* NaCrS2 [No. 164]: r2SCAN+SOC largest spin moment on one atom 3.065 μB, largest orbital moment on one atom, in size 0.017 μB [experiment: NaCrS2 (R-3m): ordered moment = 2.48 μB (for Cr, powder neutron diffraction)]
* ScV3CoO8 [No. 9]: r²SCAN largest spin moment on one atom 2.630 μB
* Cs2MoOBr5 [No. 107]: r2SCAN+rVV10 largest spin moment on one atom 0.897 μB
* NiCO3 [R-3c], -1% uniaxial strain along [1-100]: PBEsol (remark: not the ground state) largest spin moment on one atom 1.589 μB, energy relative to the unstrained cell 0.726 meV/atom, uniaxial stress, positive in tension -2.423 GPa [experiment: NiCO3 (R-3c): ordered moment = 1.9 μB (for Ni, at 4.5 K, by neutron diffraction, on a powder)]